Computed values

compound & space group & case & method & remark & result & expt. \\
\hline
AcKSe$_2$ & R-3m, No. 166 & - & PBE0-1/3 & - & theoretical smallest direct gap 4.877 eV & - \\
C$_5$H$_3$ClN$_2$O$_2$ & P1, No. 1 & - & DSH & - & theoretical smallest direct gap 5.514 eV & - \\
CaO2 & Immm & -2.25% biaxial strain in the (100) plane & DSH & - & theoretical smallest direct gap 7.017 eV & - \\
AlInSe2 & Cm & - & r2SCAN0 & - & theoretical smallest direct gap 2.905 eV & - \\
ordered AlP$_{0.6}$As$_{0.4}$ & Imm2, No. 44 & - & vdW-DF3-opt2 & - & theoretical smallest direct gap 1.464 eV & - \\
Al5P4As & I-4m2 & - & MS-B86bl & - & theoretical smallest direct gap 1.959 eV & - \\
HgCd$_6$SeTe$_6$ & R3m, No. 160 & - & r2SCAN0 & - & theoretical smallest direct gap 1.493 eV & - \\
CaMg2N2 & P-3m1 & -2.25% uniaxial strain along [0001] & HSE & - & theoretical smallest direct gap 3.356 eV & unstrained CaMg2N2 (P-3m1): band gap 3.25 eV (powder, optical reflectance) \\
h-BN-type MgO & - & -1.5% biaxial strain in the (11-20) plane & GGA-PBEsol & - & theoretical smallest direct gap 3.373 eV & unstrained MgO (rocksalt, Fm-3m): band gap 7.77 eV (300 K) \\
FeAs2 & Pnnm & - & HSE & - & theoretical smallest direct gap 1.766 eV & - \\
HgPbCl$_6$ & R-3, No. 148 & - & RS-DDH & - & theoretical smallest direct gap 1.959 eV & - \\
SrH$_2$CaO$_2$BrCl & Cm, No. 8 & on the lattice of SrH2PbO2BrCl & evGW0@r2SCAN & - & theoretical smallest direct gap 7.391 eV & - \\
Ga$_2$Se$_2$S & Cm, No. 8 & -4.5% biaxial strain in the (100) plane & HSE06+D3(BJ) & - & theoretical smallest direct gap 2.169 eV; energy relative to the unstrained structure 46.96 meV per atom; avg. in-plane stress (+ = tension) -8.178 GPa & - \\
monoclinic Bi$_2$O$_3$ & - & at 5 GPa & DD-RSH-CAM & - & theoretical smallest direct gap 3.770 eV & Bi2O3 (β, tetragonal, P-421c) at ambient pressure: band gap 2.58 eV \\
In$_4$LiI$_5$ & R-3m, No. 166 & on the lattice of Ag4LiI5 & BEEF-vdW & doubtful: the gap is so narrow that the bands may be crossed or inverted & theoretical smallest direct gap 0.378 eV & - \\
Ba$_2$ZrGeO$_6$ & P4/mmm, No. 123 & on the lattice of Ba2ZrSnO6 & GGA-PBEsol & - & theoretical smallest direct gap 1.434 eV & - \\